Calculated properties

At the HSE06@PBE level, InAlN2 in P3m1 (+1% biaxial strain in the (0001) plane, other dimensions held) shows a theoretical electronic band gap of 2.01 eV. Experiment gives Al0.5In0.5N (alloy, wurtzite, P63mc) an optical gap of 2.56 eV (film, sputtered on sapphire, degenerate n-type 10^20-10^21 cm-3, Burstein-Moss shifted).

At the PET-OMat-S+D3(BJ) (machine-learned potential) level, Li₂SrSiO₄ in #152 ([112̄0]–[11̄00] shear strain: +1.12%) shows a strain-induced change in total energy of 0.252 meV per atom and a shear stress of 0.639 GPa.

According to DFT (PBE), Ga₅P₃As₂ in #160 (biaxially strained by +2.4% in the (0001) plane) has an electron effective mass of 0.05 m0.

At the DFT (PBE) level, InGa₂AlSb₄ in #6 shows an E_f of -0.14 eV per atom.

According to DFT (PBEsol), WC in Cmcm (-1.2% uniaxial strain along [100]) has a volume per atom of 10.9 Å³ per atom. In experiments on unstrained WC (P-6m2), the volume is 10.38 Å³/atom (300 K, diffraction).

At the DFT (PBEsol) level, ZrGeSi₂O₈ in #5 (biaxially strained by -1.5% in the (100) plane) shows a longest Zr–neighbour distance in the first coordination sphere of 1.945 Å and a strain perpendicular to the (100) plane of -0.244 %.

At the PBE+D3(BJ) level, InGa3Se2S2 in P3m1 (+3% uniaxial strain along [1-100]) shows a strain-induced change in total energy of 5.326 meV per atom and a uniaxial stress (+ tensile, − compressive) of 2.329 GPa.

At the PBE+D3(BJ) level, Ti2Sn3S10 in C2/m (+2.25% uniaxial strain along [010]) shows a theoretical electronic band gap of 0.49 eV.

At the r2SCAN meta-GGA level, GaAl₂BSb₄ in #156 shows a D(E) averaged from about 0.2 eV below to about 0.2 eV above EF of 0.033 states/eV per atom.

At the DFT (PBE) level, NaAlSiO₄ in #173 shows an E_f of -2.73 eV per atom. Experiment gives NaAlSiO4 (phase not stated) a formation enthalpy of -2092.8 kJ/mol (298 K).

At the DFT (PBEsol) level, LiFeP in P4/nmm (+3% uniaxial strain along [001]) shows a volume per atom of 13.2 Å³ per atom.

According to DFT (PBE), La6Mn4Pd13 in Im-3m has a maximum spin magnetic moment on a single atom of 3.950 Bohr magnetons.

At the SevenNet-l3i5 (machine-learned potential) level, AlB2-type TiB₂ in #191 shows an incompressibility of 252 GPa. Measurements on it find a bulk modulus of 247.5 GPa.

According to optB88-vdW, Sr₂Ta₂Ir₄Ga in #12 (constrained to the Sr₂Zr₂Ir₄Ga lattice) has a D(E) averaged from about 0.2 eV below to about 0.2 eV above EF of 0.536 states/eV per atom.

According to DFT (PBEsol), TaPtSi₂ in #31 has a crystal density of 11.53 g cm⁻³, an avg. NN distance rNN of 2.533 Å, a lattice parameter a of 3.498 Å, a cell length b of 5.618 Å, a lattice constant c of 6.336 Å and an average distance from the Ta site to its 10 nearest neighbors of 2.729 Å.

According to DFT (PBEsol), Mg₂SbBr in #187 has a volume per atom of 29.5 Å³ per atom.

At the HSE06 hybrid DFT level, ZrSiO4 in P21/c shows a theoretical smallest direct gap of 4.401 eV.

At the DFT (PBE) level, EuPd₂Ge₂ in #129 (under 4 GPa) (remark: doubtful) shows a D(E) averaged from about 0.2 eV below to about 0.2 eV above EF of 1.039 states/eV per atom and a spin polarization P close to the Fermi level of 55.06 %.

At the DFT-LDA level, TiReTe₄ in #187 (under 0.5 GPa) shows a magnetic moment per atom of 0.00 μ_B/atom.

At the MACE-MPA-0 (machine-learned potential) level, PbZnTe₂ in #160 shows a volume per atom of 37.7 Å³ per atom.

At the DFT-LDA level, GeSi₃ in #8 (+1% [100] uniaxial strain) shows an orientationally averaged effective hole mass (harmonic average) of 0.182 m0.

According to DFT (PBE), MgZn₃O₄ in #156 (+1% (0001) biaxial strain, out-of-plane dimension fixed) has a strain-induced change in total energy of 2.175 meV per atom and a mean biaxial stress (tension positive) of 2.808 GPa.

According to DFT-LDA, Pd₂InSb in #51 has a volume per atom of 19.6 Å³ per atom.

At the r2SCAN meta-GGA level, L12 AuAg₃ in #221 shows an incompressibility of 115 GPa.